First-principles data

Within r2SCAN meta-GGA, HfFeGe (P63/mmc) is found to have a formation energy from the elements of -0.3 eV/atom.
MgNb2C (R3m) was studied in SevenNet-0 (machine-learned potential), where its formation energy from the elements equals -0.3 eV/atom.
TiRu (Imma) was studied in r2SCAN meta-GGA, where its formation energy from the elements equals -0.6 eV/atom. When TiRu (Pm-3m) is measured, the formation enthalpy is -154 kJ/mol (calorimetry).
Pb3HgS4 (P4/mmm) was studied in HSE06 hybrid DFT (remark: doubtful: it includes the strain energy of another functional's geometry), where its formation energy from the elements equals -0.4 eV/atom.
CrTe5 (Cmcm) was studied in SevenNet-l3i5 (machine-learned potential) (remark: doubtful: it includes the strain energy of another functional's geometry), where its formation energy from the elements equals 0.0 eV/atom.
Within PET-MAD-S 1.6 (machine-learned potential), Au2CuIn (Fm-3m) is found to have a formation energy from the elements of -0.1 eV/atom.
Within MS0, Zr3Ir2Cu (P4/mmm) (remark: doubtful: it includes the strain energy of another functional's geometry) is found to have a formation energy from the elements of -0.6 eV/atom.
Within optB86b-vdW, La2Pd4Ga3Si (P-4m2) (remark: doubtful: it includes the strain energy of another functional's geometry) is found to have a formation energy from the elements of -0.8 eV/atom.
MgIrAgIn (P-42m) was studied in DFT (PBEsol), where its formation energy from the elements equals -0.2 eV/atom.
Ta2Ir5RuSi4 (I4/mmm) was studied in MACE-MPA-0 (machine-learned potential), where its formation energy from the elements equals -0.6 eV/atom.
Within PET-OMat-S (machine-learned potential), Sc4PtAuAg6 (I4mm) is found to have a formation energy from the elements of -0.5 eV/atom.
PdCu4Ni2 (P-1) was studied in HSE06 hybrid DFT, where its formation energy from the elements equals 0.0 eV/atom.
Cd2GeSe4 (P1) was studied in DFT-LDA (remark: doubtful: it includes the strain energy of another functional's geometry), where its formation energy from the elements equals -0.3 eV/atom.
Within DFT (PBEsol), CuMoF6 (R-3) is found to have a formation energy from the elements of -2.1 eV/atom.
Ta2CoNiSi4 (Pm) was studied in HSE06 hybrid DFT, where its formation energy from the elements equals -0.4 eV/atom.
NbMoSi2C4 (P3m1) (P3m1 order with 20% unlike pairs) was studied in HSE06 hybrid DFT (remark: doubtful: it includes the strain energy of another functional's geometry), where its formation energy from the elements equals 0.1 eV/atom.
MnCrB8 (P2/m) was studied in SCAN+rVV10, where its formation energy from the elements equals -0.2 eV/atom.
IrSnTe4 (C2) was studied in r2SCAN meta-GGA, where its formation energy from the elements equals -0.2 eV/atom.
Within MACE-MPA-0 (machine-learned potential), CuBi2S4 (C2/m) is found to have a formation energy from the elements of -0.3 eV/atom.
CaZr2Mo (P4/mmm) was studied in revTPSS, where its formation energy from the elements equals 0.2 eV/atom.
C8H7AsO2 (P21) was studied in HSE06+D3(BJ) (remark: doubtful: it includes the strain energy of another functional's geometry), where its formation energy from the elements equals -0.1 eV/atom.
Lu2Zr2S7 (Fd-3m) was studied in r2SCAN meta-GGA, where its formation energy from the elements equals -1.8 eV/atom.
Within DFT (PBEsol), Ca4AgAu2Bi (R-3m) is found to have a formation energy from the elements of -0.7 eV/atom.
Within r2SCAN meta-GGA, MnGa2 (P4/mmm) is found to have a formation energy from the elements of -0.2 eV/atom.
YAl2B5N8 (P3m1) was studied in rVV10, where its formation energy from the elements equals -0.3 eV/atom.
BaEu4Y4 (I4/mmm) was studied in PET-OMat-S (machine-learned potential), where its formation energy from the elements equals 0.1 eV/atom.
Within r2SCAN meta-GGA, Pb5S2Se2Te (C2/m) is found to have a formation energy from the elements of -0.6 eV/atom.
Within DFT (PBEsol), Mg2Cd5STe6 (Cm) is found to have a formation energy from the elements of -0.5 eV/atom.
Within HSE06 hybrid DFT, FeCoGa (P63/mmc) (remark: doubtful: it includes the strain energy of another functional's geometry) is found to have a formation energy from the elements of -0.1 eV/atom.
Within PET-OMat-S (machine-learned potential), TaVSi3C5 (P3m1) is found to have a formation energy from the elements of 0.0 eV/atom.
Co2Pt (C2/m) (spins ferromagnetic) was studied in DFT (PBEsol), where its formation energy from the elements equals 0.0 eV/atom.
Pb5Se2I6 (C2/m) was studied in rev-vdW-DF2, where its formation energy from the elements equals -0.8 eV/atom.